When erbium phosphide (ErP) in Fm-3m (+1.2% equibiaxial strain in (110)) is calculated with r2SCAN (remark: not the ground state), the magnetic moment per atom is 1.5 μB per atom.
When Heusler Fe2MnSi (+1.5% equibiaxial strain in (001)) is calculated with r2SCAN (remark: doubtful: the run may have ended in a false, metastable or unconverged electronic or spin state), the magnetic moment per atom is 1.4 μB per atom. In experiments on unstrained Fe2MnSi (Fm-3m), the saturation moment per atom is 0.4625 μB (2 K, spontaneous magnetization).
When PuGa2 in P6/mmm (+2.25% biaxial strain in the (11-20) plane, other dimensions held) is calculated with PBEsol+SOC, the magnetic moment per atom is 1.7 μB per atom.
We ran HSE06 on Co7W in Fm-3m (-1% equibiaxial strain in (001)) and found that its magnetic moment per atom is 1.6 μB per atom.
We ran LDA on PuIr3B2 in P6/mmm (+0.8% biaxial strain in the (0001) plane) and found that its magnetic moment per atom is 0.9 μB per atom.
When O2Pu2Te in P-3m1 is calculated with LDA, the magnetic moment per atom is 2.0 μB per atom.
When Ga2MgRh4V in P4/mmm is calculated with r2SCAN, the magnetic moment per atom is 0.2 μB per atom.
We ran PBEsol on Fe2PdNi5 in Pbam (+1% biaxial strain in the (001) plane, other dimensions held) and found that its magnetic moment per atom is 1.2 μB per atom.
When H6NaPrRu in F-43m is calculated with HSE06, the magnetic moment per atom is 0.2 μB per atom.
When Al2BaO8V2 in P-3 is calculated with revPBE0, the magnetic moment per atom is 0.2 μB per atom.
We ran PBEsol on W5Mn in Cmmm and found that its magnetic moment per atom is 0.2 μB per atom.
When Cl5K3Mn in I4/mcm (collinear AFM, moments changing sign from one (101) plane to the next) is calculated with PBEsol, the magnetic moment per atom is 0.0 μB per atom.
We ran PBEsol+SOC on Ag3Sc3Te8V in R-3m and found that its magnetic moment per atom is 0.1 μB per atom.
We ran PBEsol+SOC on Br2I4Rb2V in I4/mmm and found that its magnetic moment per atom is 0.1 μB per atom.
We ran LDA on Pt2S2Se4V in P3m1 (FM state) and found that its magnetic moment per atom is 0.1 μB per atom.
When MoTlOF2 in P4/mmm is calculated with vdW-DF-cx (remark: doubtful), the magnetic moment per atom is 0.0 μB per atom.
When cubic spinel CuO4Rh2 is calculated with r2SCAN, the magnetic moment per atom is 0.1 μB per atom.
When Cu3O4Pb in Pc is calculated with HSE06, the magnetic moment per atom is 0.2 μB per atom.
We ran r2SCAN on Fe4Rh5Zn in P4/mmm and found that its magnetic moment per atom is 1.8 μB per atom.
When MoPt3 in Pm-3m is calculated with HSE12s, the magnetic moment per atom is 0.6 μB per atom.
When Fe3Ir4Si in I4/mmm is calculated with PBEsol+SOC (remark: not the ground state), the magnetic moment per atom is 1.0 μB per atom.
We ran PBEsol on Sr3LaTa2Fe2O12 in P1 (spins ferromagnetic) and found that its magnetic moment per atom is 0.5 μB per atom.
When Al3Co2 in I4/mmm (under an applied pressure of 4.5 GPa) is calculated with TM, the magnetic moment per atom is 0.2 μB per atom.
We ran PBEsol on GeMnZr in I4/mmm and found that its magnetic moment per atom is 0.6 μB per atom.